DFT results

PdCu<sub>2</sub>Al<sub>3</sub> [No. 123], (001)-plane biaxial strain: -1.6% by EAM (force field) (remark: doubtful: it relaxed to a cell whose proportions differ from the given one's by over 8%) -> volume 15 Å³/atom
magnesium molybdate (MgMoO<sub>4</sub>) [No. 15] by r2SCAN+rVV10 -> volume 12 Å³/atom; vs lab value: MgMoO4 (C2/m): volume 13.23 Å³/atom (293 K, diffraction)
BAl<sub>6</sub>P<sub>2</sub>As<sub>5</sub> [No. 44], (001)-plane biaxial strain: +1% by r2SCAN meta-GGA -> volume 21 Å³/atom
MnPt<sub>4</sub>Li<sub>3</sub> [No. 47] by DFT (PBEsol) -> volume 13 Å³/atom
C<sub>7</sub>H<sub>9</sub>N [No. 43], at p = 2 GPa by vdW-DF3-opt2 -> volume 8 Å³/atom; vs lab value: C7H9N (Fdd2) at ambient pressure: volume 9.48 Å³/atom (120 K, diffraction)
Zr3Co4Ge4 [Immm] by r2SCAN meta-GGA -> volume 15 Å³/atom
CsRbIrCl4Br2 [I-4m2], +1.2% biaxial strain in the (001) plane by r2SCAN meta-GGA -> volume 30 Å³/atom
cubic perovskite PTO by optB88-vdW -> volume 12 Å³/atom; vs lab value: PbTiO3 (P4mm): volume 12.63 Å³/atom (diffraction)